We ran PET-OMat-S (machine-learned potential) on Cs2MnF5 (P4/mmm, tetragonal) (remark: not the ground state) and found that its average volume per atom is 22.9 Å3/atom.
We ran SOGGA on Si5Se5S (Cm) and found that its average volume per atom is 19.1 Å3/atom.
We ran hybrid DFT (HSE06) on Mg2Hf2SbAs (Cmcm, orthorhombic) and found that its average volume per atom is 21.6 Å3/atom.
We ran DFT-PBEsol on GdTe2 (P4/nmm) and found that its average volume per atom is 28.4 Å3/atom.
We ran DFT-PBEsol on MoSiGe (P3212) (+1.5% biaxial strain in the (11-20) plane) and found that its average volume per atom is 14.3 Å3/atom.
We ran PET-OMat-S (machine-learned potential) on Sc4SnSe3 (Cmmm, orthorhombic) and found that its average volume per atom is 21.9 Å3/atom.
Experiment gives unstrained HgS (F-43m) a volume of 25.05 Å³/atom (diffraction). We ran MS1 on β-mercury sulfide (F-43m, cubic) (-0.75% biaxial strain in the (001) plane) and found that its average volume per atom is 26.1 Å3/atom.
In experiments on ZnTe (F-43m), the volume is 28.08 Å³/atom (diffraction). When zinc telluride (I4/m, tetragonal) is calculated with hybrid DFT (HSE06), the average volume per atom is 34.6 Å3/atom.
When In3BP3As (Amm2, orthorhombic) is calculated with GFN1-xTB (tight binding), the average volume per atom is 22.7 Å3/atom.
We ran DFT-PBEsol on TiAuIn2 (P4/mmm, tetragonal) and found that its average volume per atom is 18.7 Å3/atom.
We ran DFT-PBEsol on PtCo3Al4 (P4/mmm) and found that its average volume per atom is 12.0 Å3/atom.
When PdAu2In6 (C2/c, monoclinic) is calculated with DFT (r2SCAN), the average volume per atom is 23.0 Å3/atom.